DFT results

Compound	Space group	System	experiment	Theory	Remark	Calculated band gap [eV]
Cs3Bi	Fm-3m	at 2 GPa	Cs3Bi (phase not stated) at ambient pressure: band gap 0.5 eV	rSCAN	-	1.19
rhombohedral Fe$_3$RuSi$_4$	#146	-	-	LDA	doubtful: the gap is so narrow that the bands may be crossed or inverted	0.10
SnPb4SeTe4	R3m	-	-	GGA-PBEsol	-	0.36
ZrHfSiO6	P2	-	-	GGA-PBEsol	-	4.72
Bi-IV	-	under biaxial strain of -0.75% in the (100) plane	Bi (phase not stated): band gap 0.8 eV (monolayer, planar honeycomb bonded to SiC(0001), topologically nontrivial gap)	GGA-PBEsol	-	0.00
orthorhombic AlIn$_2$P$_2$Sb	#44	under biaxial strain of -0.75% in the (100) plane	-	HSE06@PBE	-	1.08
In2CrF4	I4/mmm	-	-	LDA+U	-	0.00
cubic AgO$_3$Ta	#221	under biaxial strain of +3% in the (001) plane	-	HSEsol	-	3.14
orthorhombic BiLiSe$_6$Zr$_2$	#25	under 2 GPa	-	GLLB-SC	-	1.10
monoclinic CoTe$_4$Ti	#10	-	-	GGA-PBEsol	-	0.00
AlGa2N3	P-3m1	on the lattice of AlSc2N3	AlGa2N3 (alloy, P63mc): band gap 4.09 eV (film, photoluminescence peak)	r²SCAN	-	1.22
trigonal S$_8$Sn$_3$Ti	#164	lattice fixed to that of TiSn$_3$Se$_8$	-	PBE+D3(BJ)	-	0.40